PET-OMAD-S (machine-learned potential) gives TiSnBa$_{2}$O$_{6}$ (P4/mmm) (biaxially strained by -0.8% in the (001) plane) a volume of 13.2 Å^3/atom.
PBEsol gives ordered Mg$_{0.5}$Zn$_{0.5}$Te (P3m1) a volume of 30.6 Å^3/atom.
Experimentally, unstrained AuI (P42/ncm) has a volume of 32.48 Å³/atom (diffraction). PBE+D3(BJ) gives AuI (P4$_{2}$/ncm) (biaxially strained by +3% in the (001) plane) a volume of 32.3 Å^3/atom.
optB88-vdW predicts that Cr$_{2}$BaAs$_{2}$ (I4/mmm) has a volume of 21.8 Å^3/atom.
PBEsol predicts that MoTaCSi (R3m) (biaxially strained by +0.8% in the (0001) plane) has a volume of 13.4 Å^3/atom.
Experimentally, CuInS2 (I-42d) has a volume of 21.04 Å³/atom (diffraction). PBEsol predicts that CuInS$_{2}$ (P3m1) has a volume of 18.9 Å^3/atom.
PBE gives Cs2ClBr (P4/mmm) a volume of 39.7 Å^3/atom.
r2SCAN predicts that ordered In$_{0.25}$Ga$_{0.25}$Sc$_{0.5}$N (P-42m) has a volume of 14.0 Å^3/atom.
MACE-MPA-0 (machine-learned potential) gives Pb2SnTi3O9 (P4/mmm) (at 2 GPa) a volume of 12.3 Å^3/atom.
r2SCAN predicts that Hf2Sn2S7Te (Cm) (at 6 GPa) has a volume of 22.1 Å^3/atom.
LDA predicts that WAs$_{2}$ (I4/mmm) has a volume of 17.4 Å^3/atom.
Experimentally, TiNi (P21/m) at ambient pressure has a volume of 13.73 Å³/atom (diffraction). WC gives TiNi (P4/nmm) (at 7.5 GPa) a volume of 12.6 Å^3/atom.
PBEsol predicts that ordered Zr$_{0.5}$Ti$_{0.5}$Nb$_{2}$N$_{3}$ (C2) (biaxially strained by -0.8% in the (001) plane) has a volume of 10.4 Å^3/atom.
LDA gives GeBi$_{4}$Te$_{7}$ (P-3m1) (uniaxial strain ε = -1.5% along [0001]) a volume of 31.4 Å^3/atom.
PET-OMAD-S (machine-learned potential) gives Ta$_{2}$SiC (P4/mmm) a volume of 13.8 Å^3/atom.
PBE+D3(BJ) predicts that WSeTe (P-6m2) (+1.5% biaxial strain in the (0001) plane) has a volume of 22.5 Å^3/atom.